Calculated properties

GGA-PBE gives RbRu2Ge2 (Fddd, no. 70) (biaxial ε∥ = +2%, (100) plane) a lattice constant a of 6.597 Å, a lattice constant b of 10.84 Å, a lattice constant c of 12.62 Å, a density of 6.373 g/cm³, a mean distance to the nearest neighbour of 2.644 Å and a shortest distance from Ru to its first shell of neighbours of 2.428 Å.
GGA-PBE predicts that SnSi2 (Imm2, no. 44) has a lattice constant a of 4.138 Å, a lattice constant b of 12.42 Å, a lattice constant c of 5.874 Å, a density of 3.849 g/cm³, a mean distance to the nearest neighbour of 2.455 Å and a shortest distance from Sn to its first shell of neighbours of 2.598 Å.
When unstrained Mn2Sb (C38 type, P4/nmm) is measured, a = 4.09, c = 6.57 Å. When unstrained Mn2Sb (P4/nmm) is measured, the density is 7 g/cm³. GGA-PBE predicts that tetragonal dimanganese antimonide (biaxial ε∥ = -0.8%, (001) plane) has a lattice constant a of 3.873 Å, a lattice constant c of 6.548 Å, a density of 7.832 g/cm³, a mean distance to the nearest neighbour of 2.678 Å, a shortest distance from Sb to its first shell of neighbours of 2.744 Å and a longest distance from Sb to its first shell of neighbours of 2.780 Å.
GGA-PBEsol gives MgZnHg6SeSTe6 (R3m) (-0.75% biaxial strain in the (0001) plane) a lattice constant a of 8.854 Å, a lattice constant c of 22.05 Å, a density of 7.220 g/cm³, a mean distance to the nearest neighbour of 2.630 Å, a shortest distance from S to its first shell of neighbours of 2.343 Å and a longest distance from S to its first shell of neighbours of 2.638 Å.
rVV10 predicts that WMoS2Te2 (P3m1, no. 156) has a lattice constant a of 3.400 Å, a lattice constant c of 13.23 Å, a density of 7.509 g/cm³ and a mean distance to the nearest neighbour of 2.560 Å.
GGA-PBEsol predicts that PbTiO2S (P4/mmm, no. 123) has a lattice constant a of 3.928 Å, a lattice constant c of 4.897 Å, a density of 7.013 g/cm³, a mean distance to the nearest neighbour of 2.224 Å, a shortest distance from S to its first shell of neighbours of 2.449 Å and a longest distance from S to its first shell of neighbours of 2.449 Å.
GGA-PBEsol predicts that RuCo2NiSi8 (P4/mmm, no. 123) (pressurized to 8 GPa) has a lattice constant a of 5.297 Å, a lattice constant c of 5.415 Å, a density of 5.489 g/cm³, a mean distance to the nearest neighbour of 2.289 Å, a shortest distance from Co to its first shell of neighbours of 2.278 Å and a longest distance from Co to its first shell of neighbours of 2.278 Å.
GGA-PBEsol predicts that Si3CGe2 (P3m1, no. 156) (pressurized to 4 GPa) has a lattice constant a of 3.586 Å, a lattice constant c of 9.040 Å, a density of 3.985 g/cm³, a mean distance to the nearest neighbour of 2.129 Å, a shortest distance from Ge to its first shell of neighbours of 2.285 Å and a longest distance from Ge to its first shell of neighbours of 2.357 Å.
When unstrained CdS (P63mc) is measured, a = 4.137, c = 6.716 Å (300 K). When unstrained CdS (wurtzite, P63mc) is measured, the density is 4.83 g/cm³. GGA-PBE predicts that wurtzite cadmium sulphide (P63mc, no. 186) (biaxial ε∥ = -0.8%, (0001) plane) has a lattice constant a of 4.167 Å, a lattice constant c of 6.883 Å, a density of 4.636 g/cm³, a mean distance to the nearest neighbour of 2.559 Å, a shortest distance from S to its first shell of neighbours of 2.559 Å and a longest distance from S to its first shell of neighbours of 2.569 Å.
When NiSi (Pmmn) is measured, a = 3.027 Å (powder XRD, on the paper's own axes). When NiSi (orthorhombic, Pnma) is measured, the density is 5.92 g/cm³ (theoretical density). GGA-PBE gives nickel monosilicide (Pmmn, no. 59) a lattice constant a of 3.032 Å, a lattice constant b of 3.271 Å, a lattice constant c of 4.720 Å, a density of 6.157 g/cm³, a mean distance to the nearest neighbour of 2.356 Å and a shortest distance from Si to its first shell of neighbours of 2.356 Å.
GGA-PBE predicts that Nb3W3Zn4 (Amm2) (-2.4% biaxial strain in the (010) plane) has a lattice constant a of 3.349 Å, a lattice constant b of 9.774 Å, a lattice constant c of 9.357 Å, a density of 11.84 g/cm³, a mean distance to the nearest neighbour of 2.478 Å and a shortest distance from Nb to its first shell of neighbours of 2.516 Å.
DFT-LDA gives BeAl (P-6m2, no. 187) (pressurized to 8 GPa) a lattice constant a of 2.619 Å, a lattice constant c of 3.854 Å, a density of 2.612 g/cm³, a mean distance to the nearest neighbour of 2.449 Å, a shortest distance from Be to its first shell of neighbours of 2.449 Å and a longest distance from Be to its first shell of neighbours of 2.619 Å.
Measurements on Na3Bi (hexagonal, P63/mmc) at ambient pressure find a density of 3.7 g/cm³ (calculated density). GGA-PBEsol predicts that sodium bismuthide (Fm-3m, no. 225) (pressurized to 2 GPa) has a lattice constant a of 7.394 Å, a density of 4.568 g/cm³, a mean distance to the nearest neighbour of 3.202 Å and a mean distance from the Na site to its 8 nearest neighbours of 3.202 Å.
GGA-PBEsol predicts that CaAgGaSb2 (P3m1) (-1% biaxial strain in the (0001) plane) has a lattice constant a of 4.476 Å, a lattice constant c of 7.428 Å, a density of 5.943 g/cm³, a mean distance to the nearest neighbour of 2.792 Å, a shortest distance from Ca to its first shell of neighbours of 3.080 Å and a longest distance from Ca to its first shell of neighbours of 4.009 Å.
GGA-PBE gives Pb2HfNbO6 (P4mm, no. 99) (pressurized to 10 GPa) a lattice constant a of 4.048 Å, a lattice constant c of 8.114 Å, a density of 9.763 g/cm³, a mean distance to the nearest neighbour of 2.154 Å and a mean distance from the Nb site to its 6 nearest neighbours of 2.015 Å.
Experiment gives unstrained NbCrSi (Fe2P type, P-62m) a = 6.597, c = 3.354 Å and a density of 6.6 g/cm³ (direct density measurement). GGA-PBE gives NbCrSi (P-62m, no. 189) (under uniaxial strain of -0.8% in the [11-20] direction) a lattice constant a of 6.634 Å, a lattice constant c of 3.327 Å, a density of 6.827 g/cm³, a mean distance to the nearest neighbour of 2.476 Å, a shortest distance from Cr to its first shell of neighbours of 2.360 Å and a longest distance from Cr to its first shell of neighbours of 2.922 Å.
Experimentally, CoFe (wairauite, Pm-3m) has a density of 8.2 g/cm³. GGA-PBEsol gives CoFe (Pmm2) a lattice constant a of 2.781 Å, a lattice constant b of 3.964 Å, a lattice constant c of 7.931 Å, a density of 8.719 g/cm³, a mean distance to the nearest neighbour of 2.412 Å and a shortest distance from Co to another atom of 2.401 Å.
PBE+U gives CoNi3Mn4O12 (C2/m, no. 12) a lattice constant a of 10.27 Å, a lattice constant b of 7.302 Å, a lattice constant c of 7.252 Å and a β of the conventional cell of 134.7 °.
r2SCAN meta-GGA predicts that In2Ga3N5 (R3m, no. 160) has a lattice constant a of 3.322 Å, a lattice constant c of 41.07 Å, a density of 6.460 g/cm³ and a mean distance to the nearest neighbour of 1.995 Å.
DFT-LDA predicts that a 2D form of WSSe has a lattice constant a of 3.191 Å, a mean distance to the nearest neighbour of 2.433 Å and a height between the outermost atoms of 3.235 Å.
r2SCAN meta-GGA predicts that Zn2SSe (P3m1) has a lattice constant a of 3.901 Å, a lattice constant c of 12.82 Å, a density of 4.752 g/cm³, a mean distance to the nearest neighbour of 2.372 Å, a shortest distance from Se to its first shell of neighbours of 2.420 Å and a longest distance from Se to its first shell of neighbours of 2.456 Å.
GGA-PBE predicts that Li2Co3NbO8 (P63mc, no. 186) (under uniaxial strain of +2.4% in the [11-20] direction) has a lattice constant a of 5.764 Å, a lattice constant c of 9.282 Å, a density of 5.039 g/cm³, a mean distance to the nearest neighbour of 1.893 Å, a shortest distance from Li to its first shell of neighbours of 1.770 Å and a longest distance from Li to its first shell of neighbours of 2.027 Å.
GGA-PBEsol gives Sc5In2N7 (I4/mmm, no. 139) a lattice constant a of 3.195 Å, a lattice constant c of 31.89 Å, a density of 5.638 g/cm³, a mean distance to the nearest neighbour of 2.232 Å, a shortest distance from In to its first shell of neighbours of 2.259 Å and a longest distance from In to its first shell of neighbours of 2.345 Å.
GGA-PBEsol predicts that ZrPtGe2 (Pmn21) (+3.6% biaxial strain in the (010) plane) has a lattice constant a of 4.220 Å, a lattice constant b of 5.893 Å, a lattice constant c of 5.742 Å, a density of 10.04 g/cm³, a mean distance to the nearest neighbour of 2.625 Å and a shortest distance from Zr to its first shell of neighbours of 2.777 Å.
GGA-PBE predicts that HfNi4Ge2 (P42/mnm) has a lattice constant a of 7.009 Å and a lattice constant c of 3.802 Å.
GGA-PBEsol predicts that Hg5Se2Te3 (R3m, no. 160) has a lattice constant a of 4.508 Å, a lattice constant c of 55.14 Å, a density of 7.926 g/cm³ and a mean distance to the nearest neighbour of 2.724 Å.
PBE+D3(BJ) gives Mo2SSe3 (P-6m2, no. 187) a lattice constant a of 3.244 Å, a lattice constant c of 25.13 Å, a density of 6.681 g/cm³, a mean distance to the nearest neighbour of 2.486 Å, a shortest distance from Mo to its first shell of neighbours of 2.413 Å and a longest distance from Mo to its first shell of neighbours of 2.529 Å.
Measurements on unstrained EuBi2O4Br (P4/mmm) find a = 3.901, c = 9.179 Å (diffraction). GGA-PBE predicts that EuBi2O4Br (P4/mmm) (-2.4% biaxial strain in the (001) plane) has a lattice constant a of 3.855 Å, a lattice constant c of 9.584 Å, a density of 8.324 g/cm³, a mean distance to the nearest neighbour of 2.418 Å, a shortest distance from Bi to its first shell of neighbours of 2.238 Å and a longest distance from Bi to its first shell of neighbours of 2.238 Å.
GGA-PBEsol predicts that Zn6S2Se3Te (Cm, no. 8) has a lattice constant a of 13.16 Å, a lattice constant b of 3.978 Å, a lattice constant c of 11.20 Å, a density of 5.132 g/cm³, a mean distance to the nearest neighbour of 2.388 Å and a β of the conventional cell of 115.1 °.
GGA-PBEsol gives CoAl3 (Pm-3m) (-3% uniaxial strain along [111]) a lattice constant a of 3.744 Å, a density of 4.430 g/cm³, a mean distance to the nearest neighbour of 2.614 Å, a shortest distance from Co to its first shell of neighbours of 2.614 Å and a longest distance from Co to its first shell of neighbours of 2.681 Å.
GGA-PBEsol predicts that HfSnO4 (Cmmm, no. 65) (biaxial ε∥ = -0.8%, (010) plane) has a lattice constant a of 6.720 Å, a lattice constant b of 6.842 Å, a lattice constant c of 3.169 Å, a density of 8.233 g/cm³, a mean distance to the nearest neighbour of 2.060 Å and a shortest distance from Sn to its first shell of neighbours of 2.052 Å.
PBE+D3(BJ) predicts that W4S7Se (Cm, no. 8) has a lattice constant a of 25.07 Å, a lattice constant b of 3.169 Å, a lattice constant c of 5.486 Å, a density of 8.109 g/cm³, a mean distance to the nearest neighbour of 2.417 Å and a β of the conventional cell of 102.6 °.